Calculated properties

Crystal & Symmetry & Case & experimental value & Theory & Remark & E$_f$ [eV/atom] \\
\hline
Ga3P2As & C222 & - & - & GGA-PBEsol & - & -0.4 \\
NbN & P63mc & - & NbN (hexagonal): formation enthalpy -56.8 kcal/mol & GGA-PBE & - & -0.8 \\
MoSe$_2$TaTe$_2$ & P$\bar{6}$m2, No. 187 & - & - & rev-vdW-DF2 & - & -0.4 \\
B$_4$Co$_2$Lu$_4$Ni$_{11}$ & Cmmm, No. 65 & - & - & GGA-PBE & - & -0.4 \\
C$_2$NbTa & P$\bar{6}$m2, No. 187 & - & - & MACE-MPA-0 (machine-learned potential) & - & -0.5 \\
CuGa$_5$Se$_8$ & P$\bar{4}$2m, No. 111 & - & - & LDA & doubtful: it includes the strain energy of another functional's geometry & -0.5 \\
Mg2B2O5 & P-1 & - & - & r²SCAN & doubtful: it includes the strain energy of another functional's geometry & -2.9 \\
O$_6$Sn$_2$Th & P$\bar{3}$1m, No. 162 & - & - & GGA-PBEsol & - & -2.4 \\
6H-CSi & P6$_3$mc, No. 186 & input structure: variant 2 in space group P63mc & formation enthalpy -65.2 kJ/mol, or -0.338 eV/atom (6H, 298 K) & SevenNet-0+D3(BJ) (machine-learned potential) & - & -0.3 \\
MnPtNi6 & P4/mmm & - & - & optB88-vdW & - & -0.1 \\
BiGa$_2$I & P$\bar{6}$m2, No. 187 & - & - & r2SCAN+rVV10 & doubtful: it includes the strain energy of another functional's geometry & 0.0 \\
PdSn4 & Ccce & - & formation enthalpy -135 kJ/mol, or -0.2798 eV/atom & GGA-PBEsol & - & -0.3 \\
GeSi$_2$Sn$_2$ & Imm2, No. 44 & - & - & GGA-PBEsol & - & 0.1 \\
Ta2Mo2TiC5 & I4/mmm & - & - & AM05 & doubtful: it includes the strain energy of another functional's geometry & -0.4 \\
LiNaNb$_2$O$_6$ & R3, No. 146 & - & - & LDA & - & -2.8 \\
HfS$_8$Zr$_3$ & R$\bar{3}$m, No. 166 & - & - & GGA-PBE & - & -1.3 \\
ZrN & P63/mmc & - & ZrN (B1, Fm-3m): formation enthalpy -368.4 kJ/mol & PET-OMat-S (machine-learned potential) & - & -1.7 \\
Cu$_2$GeO$_4$Pb & P$\bar{3}$m1, No. 164 & - & - & MACE-MPA-0 (machine-learned potential) & - & -0.9 \\
InSe & P63/mmc & - & InSe (phase not stated): formation enthalpy -120 kJ/mol & GGA-PBEsol & - & -0.4 \\
Cu2CoSe3 & P-6m2 & - & - & GGA-PBE & - & 0.0 \\
AgCuIn$_4$ & I422, No. 97 & - & - & PET-MAD-S 1.6 (machine-learned potential) & - & 0.0 \\
LaNb$_2$O$_8$Sc & C2, No. 5 & - & - & r²SCAN & doubtful: it includes the strain energy of another functional's geometry & -3.3 \\
Al$_6$NbTa & C2, No. 5 & - & - & GGA-PBEsol & - & -0.4 \\
C$_3$NbTaV & C2/m, No. 12 & C2/m chemical order, 56% hetero-pairs & - & GGA-PBEsol & - & -0.6 \\
Mn5Si3-type Si$_3$Zr$_5$ & P6$_3$/mcm, No. 193 & - & formation enthalpy -147 kcal/mol (hexagonal) & GGA-PBEsol & doubtful: it includes the strain energy of another functional's geometry & -0.9 \\
GaInSc$_2$Se$_6$ & R3, No. 146 & - & - & GGA-PBEsol & doubtful: it includes the strain energy of another functional's geometry & -1.0 \\
Cu$_3$SeTe$_2$ & P$\bar{6}$m2, No. 187 & - & - & GGA-PBEsol & - & 0.0 \\
Ge$_2$Te$_5$V$_2$ & P$\bar{3}$m1, No. 164 & P$\bar{3}$m1 chemical order, 43% hetero-pairs & - & GGA-PBEsol & doubtful: it includes the strain energy of another functional's geometry & -0.1 \\
monoclinic HfO$_2$ & P2$_1$/c, No. 14 & - & formation enthalpy -1117 kJ/mol (298 K) & GGA-PBEsol & - & -3.6 \\
NbO$_{10}$TaV$_2$ & Pm, No. 6 & - & - & LDA & doubtful: it includes the strain energy of another functional's geometry & -2.8 \\
B$_2$C$_3$Fe$_3$Sm$_3$ & P6$_3$/mmc, No. 194 & - & - & GGA-PBE & - & 0.1 \\
CdClSbSn & Amm2, No. 38 & - & - & LDA & doubtful: it includes the strain energy of another functional's geometry & -0.3 \\